Calculated properties

isotropic Eliashberg theory in r²SCAN predicts that Ag₃AlSr₂ (space group Cm) has a superconducting temperature by isotropic Eliashberg theory of 0.2 K.
Experiment gives LaCuSb2 (P4/nmm) a superconducting temperature of 1 K (by resistivity, magnetisation and heat capacity, on a single crystal). isotropic Eliashberg theory in PBEsol gives LaCuSb2 (space group P4/nmm) a superconducting temperature by isotropic Eliashberg theory of 0.2 K.
isotropic Eliashberg theory in r²SCAN gives GeHoPt (space group Pnma) a superconducting temperature by isotropic Eliashberg theory of 1.0 K.
isotropic Eliashberg theory in r²SCAN predicts that Ca₂N (dicalcium nitride) (space group R3̄m) has a superconducting temperature by isotropic Eliashberg theory of 0.0 K.